First-principles data

tetragonal Hf2Ge (I4/mcm, no. 140) / PBEsol / average volume per atom: 18.9 Å³ per atom
tetragonal K2Na2PoTe (P4/nmm, no. 129), 2 + 2 superlattice / PET-MAD-S 1.6 (machine-learned potential) / average volume per atom: 35.6 Å³ per atom
orthorhombic Au3InBiSb (Cmmm, no. 65), 1 + 1 superlattice / PBEsol / average volume per atom: 23.3 Å³ per atom
rhombohedral AuAg (R-3m, no. 166) / vdW-DF3-opt1 / average volume per atom: 17.0 Å³ per atom
tetragonal Ti2Cd (I4/mmm, no. 139) / r²SCAN / average volume per atom: 18.2 Å³ per atom [measured: volume = 18.36 Å³/atom (diffraction)]
trigonal WMoP2Br2 (P3m1, no. 156) / r2SCAN+D3(BJ) / average volume per atom: 19.1 Å³ per atom
Y2GaSn2 (Immm) / PET-OMat-S (machine-learned potential) / average volume per atom: 25.8 Å³ per atom
monoclinic CoIrNiPtCu6 (Pm, no. 6), 1 + 1 superlattice / PET-OMat-S (machine-learned potential) / average volume per atom: 12.3 Å³ per atom
tetragonal SrYO2I (I4mm, no. 107) / r²SCAN / average volume per atom: 22.7 Å³ per atom
orthorhombic Ca2Pd2Ga (Fdd2, no. 43) / r²SCAN / average volume per atom: 21.6 Å³ per atom
trigonal SnPbTe2 (P-3m1, no. 164), 1 + 1 superlattice / PBEsol / average volume per atom: 32.8 Å³ per atom
Mo4Rh2CoNi (P21/m), 2 + 2 superlattice / r²SCAN / average volume per atom: 13.7 Å³ per atom
tetragonal CaO2 (I4/mmm, no. 139) / PBEsol / average volume per atom: 11.8 Å³ per atom
rhombohedral CdHgSeS (R3m, no. 160), 1 + 1 superlattice / PBEsol / average volume per atom: 21.3 Å³ per atom
triclinic La2AgAuO4 (P-1, no. 2), 1 + 1 superlattice / SevenNet-0+D3(BJ) (machine-learned potential) / average volume per atom: 18.1 Å³ per atom
rhombohedral CsRb2Au3As2 (R-3m, no. 166) / HSE06 / average volume per atom: 31.9 Å³ per atom